Relaxed structures from a DFT study of interstitial Ti in ZnS (F-43m)

They can include metastable forms and reference structures, such as a clean host or a free molecule. Learned potentials proposed many of the starting structures, and made any amorphous part.

A periodic cell (27 S, 1 Ti and 27 Zn atoms, charge -4, net moment 2 μB), relaxed in DD-RSH-CAM:
55
Lattice="-8.0852 0 8.0852 0 8.0852 8.0852 -8.0852 8.0852 0" pbc="T T T"
Zn -5.372 2.72 2.701
Zn -10.788 8.122 2.745
S -6.717 6.771 4.029
S -9.4 9.478 4.011
S -4.026 4.044 4.065
Zn -8.06 2.779 5.306
Zn -5.349 5.436 5.373
Zn -10.617 5.792 5.434
Zn -13.385 8.115 5.399
Zn -8.106 8.136 5.383
Zn -10.789 10.717 5.422
Zn -3.201 8.696 5.832
Zn -4.997 10.406 5.947
S -6.697 4.064 6.632
S -9.402 12.129 6.694
S -4.025 6.703 6.779
S -12.156 9.48 6.832
S -9.196 6.722 6.884
S -6.826 9.349 6.864
Zn -3.067 10.573 7.708
Zn -10.755 8.049 8.008
Zn -13.47 5.466 8.056
Zn -8.098 10.832 8.086
Zn -10.65 13.498 8.071
Zn -5.411 8.017 8.163
Zn -5.657 2.999 8.469
Zn -7.923 4.977 8.467
S -9.81 3.823 9.286
S -12.091 6.733 9.431
S -14.846 9.268 9.426
S -9.27 9.276 9.351
S -11.881 12.172 9.446
S -6.715 12.164 9.418
S -9.403 14.914 9.422
S -6.756 6.793 9.546
S -4.107 9.383 9.507
Zn -6.18 4.682 10.361
Zn -7.989 2.903 10.548
Zn -10.471 10.742 10.502
Zn -10.717 5.351 10.746
Zn -8.105 13.502 10.743
Zn -13.405 8.104 10.759
Zn -8.107 7.998 10.925
S -11.993 9.559 11.817
S -6.718 9.453 12.125
Ti -12.306 12.222 12.057
S -9.51 12.216 12.114
S -12.153 14.821 12.067
S -9.506 6.694 12.185
S -14.79 11.799 12.5
Zn -8.043 5.344 13.353
S -9.247 9.46 14.742
S -12.059 12.521 14.687
S -14.821 14.814 14.738
Zn -8.05 8.059 16.075

A periodic cell (27 S, 1 Ti and 27 Zn atoms, charge -3, net moment 1 μB), relaxed in DD-RSH-CAM:
55
Lattice="-8.0852 0 8.0852 0 8.0852 8.0852 -8.0852 8.0852 0" pbc="T T T"
S -4.061 4.061 4.016
S -6.746 6.736 4.03
S -9.444 9.465 3.975
Zn -2.692 2.743 5.329
Zn -8.124 8.082 5.309
Zn -5.4 5.401 5.399
Zn -13.193 7.955 5.636
Zn -5.7 10.929 5.657
Zn -11.384 6.186 6.313
Zn -7.512 12.661 6.359
S -6.759 4.034 6.72
S -4.011 6.724 6.725
S -6.84 9.3 6.806
S -12.037 9.556 6.808
S -9.345 6.918 6.884
S -9.538 11.92 6.939
Zn -5.416 2.726 8.084
Zn -8.108 5.37 8.07
Zn -5.36 8.06 8.067
Zn -10.744 13.51 8.099
Zn -10.759 8.241 8.282
Zn -8.119 10.604 8.309
S -9.554 4.065 9.333
S -4.041 9.507 9.327
S -12 12.018 9.344
S -12.209 6.799 9.443
S -6.831 6.82 9.352
S -14.853 9.416 9.375
S -6.711 12.106 9.433
S -9.353 14.825 9.401
S -9.427 9.396 9.761
Zn -5.35 5.395 10.352
Zn -8.138 2.752 10.648
Zn -2.688 8.125 10.645
Zn -10.816 5.493 10.75
Zn -13.489 8.149 10.81
Zn -5.417 10.747 10.791
Zn -8.069 13.401 10.779
Zn -8.043 7.957 11.036
Zn -10.818 10.865 11.043
S -14.706 12.148 11.696
S -12.115 14.742 11.717
S -9.439 6.55 12.187
S -6.553 9.346 12.208
S -12.258 9.436 12.216
S -9.346 12.203 12.177
Zn -10.743 8.061 13.337
Zn -8.066 10.728 13.357
Ti -13.506 13.487 13.457
S -11.668 11.879 14.131
S -15.294 15.051 14.33
S -9.437 9.418 14.764
Zn -10.84 10.84 15.964
Zn -13.477 13.51 15.986
Zn -8.07 8.082 16.084

A periodic cell (27 S, 1 Ti and 27 Zn atoms, charge -1, net moment 3 μB), relaxed in DD-RSH-CAM:
55
Lattice="-8.0852 0 8.0852 0 8.0852 8.0852 -8.0852 8.0852 0" pbc="T T T"
Zn -0.013 0.026 0.012
Zn -5.397 5.453 0.088
Zn -2.653 0.027 2.651
Zn -5.389 8.04 2.696
Zn -8.073 10.704 2.691
S -4.026 4.028 4.023
S -6.74 6.678 4.017
S -9.416 9.396 4.055
Zn -5.38 0.034 5.375
Zn -5.381 5.367 5.382
Zn -0.07 5.44 5.38
Zn -10.665 5.464 5.362
Zn -8.067 8.032 5.371
Zn -2.691 8.038 5.381
Zn -5.368 10.593 5.42
Zn -10.761 10.778 5.377
S -6.737 4.028 6.738
S -4.019 6.685 6.74
S -12.113 9.438 6.733
S -9.413 12.108 6.731
S -9.379 6.769 6.761
S -6.771 9.285 6.766
Zn -8.037 10.748 8.029
Zn -8.108 5.359 8.115
Zn -5.374 8.035 8.073
Zn -10.767 8.085 8.087
Zn -2.685 10.724 8.066
Zn -13.467 10.78 8.087
Zn -10.761 13.43 8.081
S -9.414 3.951 9.43
S -6.75 6.76 9.396
S -14.794 9.4 9.428
S -4.045 9.405 9.409
S -9.43 9.463 9.423
S -12.114 12.115 9.432
S -6.734 12.104 9.412
S -9.419 14.799 9.418
S -12.095 6.765 9.469
Zn -10.735 5.355 10.734
Zn -5.373 5.446 10.696
Zn -8.09 8.092 10.757
Zn -10.824 10.753 10.816
Zn -5.375 10.775 10.756
Zn -8.084 13.427 10.757
S -15.089 12.379 11.84
S -9.455 6.759 12.091
S -12.091 9.299 12.088
S -6.735 9.439 12.109
S -9.432 12.109 12.108
S -12.087 14.886 12.091
Zn -8.086 10.78 13.466
Ti -13.438 13.067 13.474
S -9.43 9.402 14.793
S -14.837 14.873 14.831
S -11.79 12.462 15.135

A periodic cell (27 S, 1 Ti and 27 Zn atoms, charge -1, net moment 5 μB), relaxed in DD-RSH-CAM:
55
Lattice="-8.0852 0 8.0852 0 8.0852 8.0852 -8.0852 8.0852 0" pbc="T T T"
Zn -2.682 2.681 0.021
Zn -5.427 5.42 0.018
Zn -0.114 0.097 0.114
Zn -2.674 0.036 2.68
Zn -5.404 2.708 2.708
Zn -0.019 2.675 2.682
Zn -8.082 5.383 2.699
Zn -2.702 5.397 2.706
S -4.045 4.044 4.05
S -6.739 6.734 4.046
S -9.436 9.44 4.065
Zn -2.706 2.71 5.411
Zn -10.696 5.409 5.394
Zn -5.394 5.393 5.397
Zn -0.016 5.424 5.435
Zn -13.487 8.084 5.405
Zn -8.082 8.083 5.393
Zn -5.408 10.696 5.401
S -6.74 4.03 6.738
S -4.04 6.738 6.739
S -12.122 9.436 6.729
S -9.453 12.129 6.74
S -9.408 6.745 6.753
S -6.752 9.408 6.754
Zn -8.083 5.381 8.085
Zn -2.702 5.383 8.086
Zn -10.809 8.071 8.075
Zn -5.388 8.085 8.082
Zn -13.472 10.767 8.076
Zn -8.067 10.823 8.069
S -9.437 4.044 9.441
S -12.123 6.722 9.45
S -6.754 6.75 9.409
S -9.416 9.416 9.417
S -4.057 9.438 9.439
S -12.116 12.1 9.409
S -14.815 9.444 9.454
S -6.734 12.127 9.456
S -9.461 14.802 9.462
Zn -5.399 5.41 10.696
Zn -13.469 8.077 10.776
Zn -8.076 8.073 10.812
Zn -10.766 10.768 10.766
S -14.746 12.019 12.005
S -12.025 14.777 12.023
S -9.446 6.722 12.128
S -12.108 9.402 12.105
S -6.723 9.435 12.123
S -9.403 12.101 12.113
Zn -10.776 8.082 13.466
Zn -8.077 10.763 13.469
Ti -13.606 13.558 13.608
S -12.006 12.015 14.738
S -9.454 9.444 14.818
S -14.968 15.006 14.979

A periodic cell (27 S and 27 Zn atoms), relaxed in DD-RSH-CAM:
54
Lattice="-8.0852 0 8.0852 0 8.0852 8.0852 -8.0852 8.0852 0" pbc="T T T"
Zn -2.707 5.362 2.692
Zn -5.398 8.07 2.694
Zn -8.094 10.758 2.692
S -6.742 6.712 4.04
S -9.434 9.401 4.046
S -4.051 4.017 4.052
Zn -5.404 5.366 5.395
Zn -8.088 8.062 5.396
Zn -2.708 8.06 5.386
Zn -10.784 10.753 5.392
Zn -5.403 10.758 5.389
Zn -8.095 13.451 5.387
S -6.739 4.005 6.746
S -9.438 6.709 6.742
S -4.049 6.704 6.741
S -12.127 9.401 6.745
S -6.743 9.409 6.742
S -9.442 12.099 6.742
Zn -8.094 5.359 8.092
Zn -10.783 8.059 8.094
Zn -5.407 8.052 8.088
Zn -2.711 10.744 8.084
Zn -13.473 10.753 8.09
Zn -8.094 10.758 8.09
Zn -10.784 13.454 8.09
Zn -5.399 13.453 8.083
Zn -8.096 16.15 8.078
S -9.448 4.003 9.432
S -12.141 6.712 9.437
S -6.748 6.701 9.442
S -14.835 9.404 9.432
S -9.437 9.404 9.441
S -4.061 9.399 9.434
S -12.132 12.097 9.439
S -6.745 12.101 9.433
S -9.438 14.798 9.437
Zn -8.093 8.054 10.787
Zn -10.781 10.754 10.78
Zn -5.4 10.758 10.784
Zn -13.478 13.452 10.786
Zn -8.094 13.452 10.783
Zn -10.79 16.152 10.782
S -9.446 6.703 12.129
S -12.132 9.412 12.128
S -6.745 9.404 12.131
S -14.831 12.1 12.124
S -9.444 12.097 12.129
S -12.127 14.793 12.135
Zn -8.092 10.759 13.476
Zn -10.785 13.451 13.483
Zn -13.474 16.15 13.479
S -9.441 9.407 14.817
S -12.137 12.097 14.822
S -14.83 14.794 14.82
